Task: estimate the HSE06@PBE result for rock-salt BaSe (Fm-3m).
Answer: computed smallest direct gap 3.044 eV
When it is measured, the smallest direct gap is 3.66 eV (NaCl structure, 2 K, at X).

Task: estimate the WC result for rhombohedral GeSe (R3m) (+1% biaxial strain in the (0001) plane).
Answer: computed smallest direct gap 0.257 eV
As measured, unstrained GeSe (Pnma) has a smallest direct gap of 1.15 eV (single crystal, room-temperature absorption).

Q: What does GW (G₀W₀@PBE) give for VFeBi (F$\bar{4}$3m)?
A: The computed smallest direct gap is 0.929 eV.

Q: What does optB88-vdW give for WMoTe$_{4}$ (P$\bar{6}$m2) ((0001) in-plane biaxial strain of +3%, no out-of-plane cell relaxation)?
A: The computed smallest direct gap is 0.647 eV.

Task: estimate the LDA result for Sc$_{2}$CaSnO$_{6}$ (R3).
Answer: computed smallest direct gap 3.385 eV

Task: estimate the r2SCANh result for ZnSnPAs (I212121).
Answer: computed smallest direct gap 1.258 eV

Q: What does HSE06@PBE give for HfZrO4 (P-4m2) (-0.8% uniaxial strain along [110])?
A: The computed smallest direct gap is 6.334 eV.

Q: What does PBE give for MgB$_{2}$ZrO$_{6}$ (R$\bar{3}$)?
A: The computed smallest direct gap is 4.303 eV.